We ran RPBE on O4 Sn2 Ti1 (space group #135) (compare: mixture) and found that its V0 (RPBE) is 16.55 Å³ per atom and its energy of formation E_f at the RPBE level is -1.886 eV atom⁻¹. We ran RPBE on ScZr6N8 (space group Fm-3m) (compare: mixture) and found that its V0 (RPBE) is 12.75 Å³ per atom and its energy of formation E_f at the RPBE level is -1.489 eV atom⁻¹. Measurements on Cu1 Sb3 Zr2 (P-4m2) find a volume of 22.51 Å³/atom (diffraction). When Cu1 Sb3 Zr2 (space group #115) (compare: mixture) is calculated with RPBE, the V0 (RPBE) is 22.84 Å³ per atom and the energy of formation E_f at the RPBE level is -0.448 eV atom⁻¹. When Cr5 S8 (space group #12) (compare: elements) is calculated with RPBE, the V0 (RPBE) is 17.98 Å³ per atom, the energy of formation E_f at the RPBE level is -0.638 eV atom⁻¹ and the RPBE max. site moment is 2.50 μ_B.